First-principles data

CoPd in P4/mmm, #123 by OFR2 -> density of states within about 0.2 eV of the Fermi level 0.943 states/eV per atom, mean Fermi velocity 3.756 10⁵ m/s, spin polarisation near the Fermi level -69.26 %, largest spin moment on one atom 1.946 μB; vs lab value: CoPd (alloy, Fm-3m): ordered moment 2 μB (for Co, neutron diffuse scattering)
ordered Sr₂TeBr₀.₅Cl₁.₅ in Cm, #8 by rVV10 -> volume 33.0 Å³/atom
ScAlGa in I4/mmm by r²SCAN -> phonon-limited resistivity at 300 K 18.5 μΩ cm
LiHgSBr in P3m1 by LDA -> energy of formation -1.06 eV/atom
2H-chromium disulfide, shear strain of +5.4% between the [11-20] and [0001] directions by PET-MAD-S 1.6+D3(BJ) (machine-learned potential) -> lowest optical phonon at the zone centre (negative if imaginary) 27.26 cm⁻¹
VWRhNi in Pmmm, #47 by PBEsol -> density 12.67 g/cm³, mean distance to the nearest neighbour 2.611 Å, lattice constant a 3.642 Å, lattice constant b 3.742 Å, lattice constant c 3.811 Å, mean distance from the Ni site to its 12 nearest neighbours 2.639 Å
Cs2RbBr3F6 in C2/m by r²SCAN -> mean electronic relative permittivity 2.122, long-wavelength refractive index (mean over directions) 1.457
ordered Zn₀.₅Cd₀.₅Al₀.₅Ga₁.₅O₄ in P-1, #2 by r²SCAN -> energy of formation -2.04 eV/atom
Ag₄ZnCuAl₂ in Cmmm, #65 by r²SCAN -> density of states within about 0.2 eV of the Fermi level 0.221 states/eV per atom
YZrPt₄Al₂ in P-6m2, #187 by r²SCAN -> density of states within about 0.2 eV of the Fermi level 0.539 states/eV per atom
V6PdSb in Pm-3 by HSE06 -> net moment 0.59 μB/atom
SrGaTaS₅ in C2/c, #15 by r2SCAN+D3(BJ) -> hole mass (harmonic mean over directions) 0.291 m_e